First-principles data

Compound	Space group	System	Functional	Remark	Computed energy band gap [eV]	lab value
Nb₂CoIr₃	#166	-	HSE06	doubtful: the cell isn't fully relaxed	0.00	-
Hf₂SnSe₄Te₂	#156	-	HSE06+D3(BJ)	-	0.00	-
Ti₃Ir₂CoAl₃	#189	-	HSE06	-	0.00	-
MgHfIrIn	#216	-	HSE06	-	0.00	-
Ag₂HgI₄	#121	-	HSE06	-	2.35	Ag2HgI4 (I-4): band gap = 2.45 eV (nanostructure, diffuse reflectance)
YTeH	#187	-1.2% uniaxial strain along [0001]	HSE06	-	2.12	-
Al₅BiAs₂Se₃	#25	-	LDA	-	0.60	-
MgCdSn₂O₆	#6	-	QSGW	-	4.25	-
LiAg₃	#221	on the lattice of PtAg3	PBEsol	-	0.00	-
BaRuCdH6	Cm	-	HSE06	-	1.80	-
Mg₃CdTeS₃	#160	+1% uniaxial strain along [11-20], other dimensions held	HSE06	-	2.47	-
Ti₂AgAl₃	#166	-	LDA	-	0.00	-
MgCo₄Te₂Se₃	#1	-	PBEsol	-	0.00	-
Ag₂PbO₂	#15	-	RS-DDH+SOC	-	1.99	-
Ti2VSi3	Amm2	-	LDA	-	0.00	-
Y4Ga2Al	R-3m	on the lattice of Ca4Ga2Al	HSE06	-	0.00	-
CuAl2-type Fe₂B	-	at 4 GPa	PBEsol+DMFT	-	0.00	Fe2B (I4/mcm) at ambient pressure: band gap = 0 eV (a metal, no gap)
Ga₅PAs₃Sb	#44	-	HSE06	-	1.17	-
Cd₄Zn₂SeS₃Te₂	#5	-	HLE17	-	1.31	-
La3ScO	Pm-3m	-	PBEsol	-	0.00	-
Al₄N₂PAs	#6	-	r2SCAN	-	0.00	-
La2BiO2	I4/mmm	+0.8% biaxial strain in the (001) plane	revTPSS	-	0.00	-
Ti₂Pt₂Ni₂InAl	#115	at 6 GPa	r2SCAN	-	0.00	-
Li2AgF3	Immm	-	WC	-	1.49	-